First-principles data

formula  space group  system  method  remark  result  measured
Pt4BP  P4/mmm  -  HSE06  -  calculated energy gap 0.0 eV  -
Zn5Hg3S8  P3m1  -  AM05  -  hole conductivity effective mass (directional harmonic mean) 0.341 mₑ  -
Y2Pt3PdAl2  P3m1  -  PET-OMAD-S (machine-learned potential)  -  ΔEf -1.1 eV atom⁻¹  -
Cs3Au2Br  P4/mmm  -  r2SCAN  doubtful  effective mass of electrons 0.42 mₑ  -
Nb5Ag  Cmmm, No. 65  -1.5% uniaxial strain along [100]  PBEsol  -  lowest optical phonon frequency at Γ (imaginary shown as negative) 101.1 1/cm  -
Li2Ba2SbBi  P-6m2  -  SevenNet-l3i5 (machine-learned potential)  -  ΔEf -0.9 eV atom⁻¹  -
WC-type NbN  P-6m2  -  PBEsol  -  average volume per atom 11 Å³/atom  volume = 10.44 Å³/atom (diffraction)
Cd3ZnTe4  Amm2, No. 38  +1.5% uniaxial strain along [100]  PBE0-1/3  without LO-TO splitting  ω_max(Γ) 163 1/cm  -
Y2AgSn  Fm-3m, No. 225  -  HSE06  -  average volume per atom 25 Å³/atom  -
anti-CdI2-type Ti2O  -  -  PBEsol  -  average volume per atom 12 Å³/atom  -
BaSbO3  R-3, No. 148  -  vdW-DF2  -  effective mass of electrons 0.29 mₑ  -
WNi3  P63/mmc, No. 194  -  PBEsol+DMFT  -  largest paramagnetic-state d-shell local moment at long times 0.059 μB; instantaneous d-shell moment (maximum over sites) 1.056 μB; quasiparticle mass renormalization 1.192  -
BaMgPt2In  I-4m2, No. 119  -  r2SCAN  -  ρ 9.453 g cm⁻³; average nearest-neighbor distance ⟨dNN⟩ 2.872 Å; unit-cell edge length a 4.425 Å; lattice parameter c 11.96 Å; In-site bond length averaged over the 4 nearest neighbours 2.746 Å  -
Cs4H4Se3S  Cm, No. 8  -  PBEsol  -  average volume per atom 32 Å³/atom  -
Ca2RhN2  I4/mmm, No. 139  -  r2SCAN  -  ρλ along the c-axis 11.91 10⁻¹⁶ Ω m²  -
Hg2Zn6S5Se3  P3m1, No. 156  -  HSE06  doubtful: it includes the strain energy of another functional's geometry  ΔEf -0.7 eV atom⁻¹  -
Pt2ZrS4Te2  P3m1, No. 156  -  rVV10  -  ρ 7.018 g cm⁻³; average nearest-neighbor distance ⟨dNN⟩ 2.573 Å; unit-cell edge length a 3.766 Å; lattice parameter c 16.66 Å; average distance from the Pt site to its first coordination shell 2.481 Å  -
Sc2CS  R3m, No. 160  +1% biaxial strain in the (0001) plane  SevenNet-0 (machine-learned potential)  without LO-TO splitting  ω_max(Γ) 491 1/cm  -
NaLiBe2Bi2  P-3m1  -  r2SCAN  -  ΔEf -0.1 eV atom⁻¹  -
Ca2CuSi  Fm-3m  -  vdW-DF-cx  -  average volume per atom 22 Å³/atom  -
AlB2P3  P3m1  -  PBEsol  -  lowest optical phonon frequency at Γ (imaginary shown as negative) 107.6 1/cm  -
MoN2  P-6m2, No. 187  at 8 GPa  DD-RSH-CAM  -  calculated min. direct gap 1.680 eV  -
Ti4Ru  I4/m, No. 87  -  PBEsol  -  elastic tensor component C33 264.9 GPa; elastic tensor component C44 65.22 GPa; Poisson's ratio (Voigt–Reuss–Hill average) 0.304; polycrystalline longitudinal sound velocity 6.115 km/s; transverse wave speed cT in a polycrystalline solid 3.242 km/s; elastic-constant Debye temperature TD 432.3 K  -
Co3IrGe4  Pm, No. 6  -  RPA@r2SCAN  -  ΔEf -0.2 eV atom⁻¹  -
SrYAl4  F-43m  +0.5% biaxial strain in the (110) plane  r2SCAN  -  average volume per atom 22 Å³/atom  -
C2CdN2S2  P21/c, No. 14  -  MACE-MPA-0+D3(BJ) (machine-learned potential)  -  ΔEf 0.0 eV atom⁻¹  C2CdN2S2 (phase not stated): formation enthalpy = 12.43 kcal/mol (298 K)
Ga2Te3  R-3m  -  rVV10  -  lowest optical phonon frequency at Γ (imaginary shown as negative) -43.22 1/cm  -
SeO2  Ima2, No. 46  -  HSE06  -  calculated energy gap 4.1 eV  -
MgHg3SeTe3  R3m, No. 160  +0.8% biaxial strain in the (0001) plane  HSE06  -  calculated min. direct gap 0.222 eV; strain energy Es 0.998 meV atom⁻¹; mean biaxial stress (tension positive) 0.594 GPa  -
SnCSi6  P-42m, No. 111  -  HLE17  -  calculated energy gap 0.0 eV  -
Cr4Ir3Rh  I4/mmm  -  HSE06  -  average volume per atom 13 Å³/atom  -
NaAlI4  I-4, No. 82  -  DD-RSH-CAM  -  calculated min. direct gap 6.504 eV  -